First-principles data

| Compound | Space group | Case | expt. | Functional | Calculated bandgap [eV] |
|---|---|---|---|---|---|
| hexagonal yttrium(III) oxide | No. 164 | - | Y2O3 (cubic, Ia-3): band gap 5.6 eV | DFT-PBE | 4.2 |
| ZrTi$_2$NbSi$_8$ | No. 25 | - | - | DFT-PBEsol | 0.0 |
| simple cubic elemental selenium | No. 221 | at 4.5 GPa | Se (P3121) at ambient pressure: band gap 1.8 eV (298 K) | DFT-HSE06 | 0.0 |
| Zr$_4$HfO$_{10}$ | No. 166 | at 12 GPa | - | rev-vdW-DF2 | 3.6 |
| TiTe$_2$ (titanium(IV) telluride) | No. 227 | - | TiTe2 (P-3m1): band gap 0 eV (metallic, no gap) | DFT-PBEsol | 0.0 |
| LaRh$_2$As$_2$ | No. 129 | - | band gap 0 eV (tetragonal CaBe2Ge2-type, metallic, no gap) | PW91 | 0.0 |
| CuSn$_2$SbF$_8$ | No. 99 | - | - | DFT-HSE06 | 3.7 |
| diamond-cubic Ge | Fd-3m | at 1.5 GPa | - | PBE+rVV10L | 0.0 |
| PtAg | P63/mmc | - | - | DFT-PBE | 0.0 |
| MoTe2 | - | sheet, +3% biaxial strain in its plane | - | DFT-HSE06 | 1.3 |
| WMo$_3$ | No. 10 | - | - | PBE+SOC | 0.0 |
| AuSbSeTe | P3m1 | - | - | DFT-PBE | 0.0 |